First-principles data

Sr5Ca2 (C2/c) was studied in PBEsol, where its average volume per atom equals 48.9 Å³ per atom.
Within PBEsol, Li6UO6 (R-3m) is found to have an average volume per atom of 11.4 Å³ per atom. Experiment gives it a volume of 11.35 Å³/atom (diffraction).